Computed values

Hg2SnSiBi4 (I-4); r2SCAN (remark: without LO-TO splitting); top optical phonon: 276 cm-1
BeCdSn2P4 (I-4, No. 82); PBEsol (remark: without LO-TO splitting); top optical phonon: 541 cm-1
Na2WO4 (I-42m, No. 121); MACE-MPA-0 (machine-learned potential) (remark: without LO-TO splitting); top optical phonon: 860 cm-1; vs expt.: Na2WO4 (cubic spinel, Fd-3m): highest zone-centre phonon 930 cm⁻¹ (ceramic, Raman spectroscopy)
Ba2RuCuN (P4/mmm, No. 123); PBEsol (remark: without LO-TO splitting); top optical phonon: 731 cm-1
YScIn2N4 (I-4m2, No. 119); PBEsol (remark: without LO-TO splitting); top optical phonon: 525 cm-1
TiGaAs (P4/nmm, No. 129); PBEsol (remark: without LO-TO splitting); top optical phonon: 281 cm-1
MoSnS4 (I-4); PBEsol (remark: without LO-TO splitting); top optical phonon: 433 cm-1
L12 Au3Cu, -4.5% axial strain in the [111] direction; PBEsol (remark: without LO-TO splitting); top optical phonon: 181 cm-1
InSn (P4/mmm, No. 123), under uniaxial strain of +2% in the [100] direction, other dimensions fixed; LDA (remark: without LO-TO splitting); top optical phonon: 89 cm-1
Pb4CdSe2Te3 (R3m); LDA (remark: without LO-TO splitting); top optical phonon: 139 cm-1
BaHfV2O8 (P-3m1, No. 164); PET-MAD-S 1.6 (machine-learned potential) (remark: without LO-TO splitting); top optical phonon: 954 cm-1
Hf2ZrMoSe8 (C2/m, No. 12); rVV10 (remark: not the ground state; without LO-TO splitting); top optical phonon: 228 cm-1
Pb2AlTaO6 (Fm-3m), at 3 GPa; PBEsol (remark: without LO-TO splitting); top optical phonon: 844 cm-1
VRh (Pm-3m, No. 221); PBEsol (remark: without LO-TO splitting); top optical phonon: 165 cm-1
Y3NiCu2Al3 (P-62m, No. 189); MACE-MPA-0 (machine-learned potential) (remark: without LO-TO splitting); top optical phonon: 282 cm-1
SnSi5 (Imm2); GFN1-xTB (tight binding) (remark: without LO-TO splitting); top optical phonon: 479 cm-1
NiAg5 (Cmmm, No. 65), biaxial ε∥ = +0.75%, (001) plane; EAM (force field) (remark: without LO-TO splitting); top optical phonon: 186 cm-1
ordered In0.75Ga0.25As0.75P0.25 (R3m, No. 160); PBEsol (remark: without LO-TO splitting); top optical phonon: 311 cm-1
Sr6AsN (C2/m); LDA (remark: without LO-TO splitting); top optical phonon: 316 cm-1
LiAgGa2S4 (I-42m), +2.4% biaxial strain in the (001) plane; r2SCAN (remark: without LO-TO splitting); top optical phonon: 389 cm-1
ordered Cs0.5Rb0.5LiHgS2 (Cmm2, No. 35); r2SCAN (remark: without LO-TO splitting); top optical phonon: 387 cm-1
Ti2RuZn (P4/mmm, No. 123), -1% axial strain in the [001] direction; r2SCAN (remark: without LO-TO splitting); top optical phonon: 316 cm-1
BaTiMnP2O (Pmmm), on the lattice of BaTiMnAs2O; r2SCAN (remark: without LO-TO splitting); top optical phonon: 456 cm-1
Nb2W2MoC5 (P3m1); PET-OMat-S (machine-learned potential) (remark: without LO-TO splitting); top optical phonon: 717 cm-1
ordered Ga0.75Al0.25P0.25As0.75 (Pmm2, No. 25); r2SCAN (remark: without LO-TO splitting); top optical phonon: 418 cm-1
Zr3V2Zn (P4/mmm, No. 123), lattice fixed to that of Zr3Ti2Zn; HSE06 (remark: without LO-TO splitting); top optical phonon: 250 cm-1
ordered Cs0.5Rb0.5LiZnO2 (C222, No. 21), -1% axial strain in the [001] direction; r²SCAN+D3(BJ)-ATM (remark: without LO-TO splitting); top optical phonon: 570 cm-1
ordered In0.4Al0.6As0.6Sb0.4 (R3m, No. 160); PBEsol (remark: without LO-TO splitting); top optical phonon: 339 cm-1
gittinsite (CaZrSi2O7); r2SCAN (remark: without LO-TO splitting); top optical phonon: 1039 cm-1
BaCa2Br6 (P-31m), +1.2% uniaxial strain along [0001]; PBEsol (remark: without LO-TO splitting); top optical phonon: 212 cm-1
Ag2ZnSiS4 (Pc, No. 7), under uniaxial strain of -3% in the [001] direction, other dimensions fixed; PBEsol (remark: without LO-TO splitting); top optical phonon: 524 cm-1
BaPdTe (F-43m), on the lattice of CaPdTe; PBEsol (remark: without LO-TO splitting); top optical phonon: 178 cm-1